Calculated properties

We ran WC on CsLaO2 (P63/mmc) and found that its computed band gap E_g is 2.86 eV.
When TlLiMg3O4 (Cm, #8) is calculated with HISS, the computed band gap E_g is 4.49 eV.
When wurtzite BP is calculated with HSE12s, the computed band gap E_g is 1.65 eV. Measurements on BP (F-43m) find a band gap of 2.1 eV.
When MnRuZn4 (P4/mmm, #123) is calculated with HSEsol (remark: doubtful: it relaxed to a cell whose proportions differ from the given one's by over 8%), the computed band gap E_g is 0.00 eV.
We ran DFT (PBEsol) on AgPN2 (I-42d, #122) (at 12 GPa) and found that its computed band gap E_g is 2.17 eV.
When Y4AuZn2Al (R-3m, #166) is calculated with HSE06 hybrid DFT, the computed band gap E_g is 0.00 eV.
When Al3Y (Pm-3m, #221) (fixed Mg3Y cell) is calculated with rev-vdW-DF2, the computed band gap E_g is 0.00 eV.
When Sc3AuIn2 (P4/mmm, #123) is calculated with TM, the computed band gap E_g is 0.00 eV.
When BeZnPbTe3 (Cc, #9) is calculated with DD-RSH-CAM+SOC, the computed band gap E_g is 1.17 eV.
When Y2ScCu2AgO6 (C2, #5) is calculated with B1WC, the computed band gap E_g is 3.73 eV.
We ran HSE06 hybrid DFT on Cu7Si (Fm-3m, #225) and found that its computed band gap E_g is 0.00 eV.
We ran HSEsol on TiAl (Cmcm, #63) and found that its computed band gap E_g is 0.00 eV. When TiAl (P4/mmm) is measured, the band gap is 0 eV (metallic, no gap).
We ran r2SCAN+D3(BJ) on TiSnPtS6 (P3m1) (on the lattice of HfSnPtS6) and found that its computed band gap E_g is 0.51 eV.
We ran HISS on Nb4B2SnSb (P-6m2, #187) (fixed Nb4B2SnAs cell) and found that its computed band gap E_g is 0.00 eV.
We ran r2SCAN meta-GGA on In2GaAl3As6 (C222, #21) and found that its computed band gap E_g is 1.33 eV.
We ran DFT-LDA on BaS3 (Aea2, #41) (-1.2% [010] uniaxial strain) and found that its computed band gap E_g is 0.82 eV. In the lab, BaS3 (P-421m) shows an optical gap of 2.6 eV (give or take 0.1, at room temperature, from a Tauc plot of transmittance, on a polycrystalline film).
When Mg3Ir2RhSi3 (P-62m, #189) is calculated with HSE12s+SOC, the computed band gap E_g is 0.00 eV.
We ran MS1 on Cr3Si-type Nb3Rh (biaxially strained by -1% in the (111) plane) and found that its computed band gap E_g is 0.00 eV. Experiment gives unstrained Nb3Rh (Pm-3n) a band gap of 0 eV (a metal, no gap).
We ran r2SCAN meta-GGA on BeCdGe2As4 (I-42m, #121) (fixed BeZnGe2As4 cell) and found that its computed band gap E_g is 0.00 eV.
We ran HSE06 hybrid DFT on Sr3STe2 (I4/mmm, #139) and found that its computed band gap E_g is 2.41 eV.
When AgZn2GaSe4 (I-42m, #121) is calculated with HSE06 hybrid DFT, the computed band gap E_g is 1.78 eV.
We ran LAK on Sc2PbSnO6 (R3, #146) and found that its computed band gap E_g is 3.05 eV.
When Ag2HfCl2Br4 (C2/m, #12) is calculated with DD-r2SCANH, the computed band gap E_g is 4.17 eV.
When Sn4Ge7Pb (P3m1) is calculated with vdW-DF-cx, the computed band gap E_g is 0.00 eV.
When LaZnPO (R-3m) is calculated with HSE06 hybrid DFT, the computed band gap E_g is 1.99 eV. Experiment gives LaZnPO (P4/nmm) a band gap of 1.5 eV (approximate).
We ran HSE06 hybrid DFT on Ti2TaCu3 (P2/m, #10) (fixed Ti2TaAl3 cell) and found that its computed band gap E_g is 0.00 eV.
We ran r2SCAN meta-GGA on NiZn4Cu2 (I4/mmm, #139) (fixed NiAu4Cu2 cell) and found that its computed band gap E_g is 0.00 eV.
When WMo2 (P4/mmm, #123) (fixed TaMo2 cell) is calculated with HISS, the computed band gap E_g is 0.00 eV.
We ran r2SCAN meta-GGA on GeSi3 (R3m, #160) (biaxially strained by +1.6% in the (0001) plane) and found that its computed band gap E_g is 0.67 eV.
When GeS (P3m1) is calculated with HSE06 hybrid DFT, the computed band gap E_g is 0.76 eV. As measured, GeS (orthorhombic, Pnma) has a band gap of 1.8 eV.
When La4N3 (Pm-3m, #221) (fixed Y4N3 cell) is calculated with LAK, the computed band gap E_g is 0.00 eV.
We ran HSE06 hybrid DFT on AgInTe2O8 (C2/m) (+1.5% biaxial strain in the (001) plane) and found that its computed band gap E_g is 1.92 eV.